Computed values

HSE06 run on Ta4Hf5 (P-3m1) finished: V/N = 20.6 A^3/atom
optB88-vdW run on LiAg2PS4 (I-42m, #121) finished: V/N = 21.7 A^3/atom
WC run on Fe7Ge (Fm-3m, #225) finished: magnetic moment = 2.08 μB per atom
PBEsol+DMFT run on Hf3Ni3Ge2Si (P-62m, #189) finished: largest long-lived d-shell local moment in the paramagnetic state = 0.054 Bohr magnetons, largest instantaneous d-shell magnetic moment = 1.022 Bohr magnetons, quasiparticle mass enhancement factor m*/mb = 1.162
rVV10 run on C6H14As4O4Te2 (P-1, #2) finished: calculated band-gap energy = 0.58 eV
LDA run on orthorhombic SiSe2, +1.5% biaxial strain in the (001) plane (remark: without LO-TO splitting) finished: highest optical phonon frequency at Γ = 504 cm⁻¹; vs measured: unstrained SiSe2 (bulk chain structure of edge-sharing tetrahedra, Ibam): highest zone-centre phonon = 515 cm⁻¹ (Raman)
PBEsol run on Y2Zn2In (P4/mbm, #127) finished: V/N = 21.8 A^3/atom
r2SCAN+D3(BJ) run on C8O4S2 (Pnnm, #58), on the lattice of C8O4Se2 finished: average distance from each atom to its closest neighbor = 1.324 Å, mean S-site bond distance (CN = 2) = 1.728 Å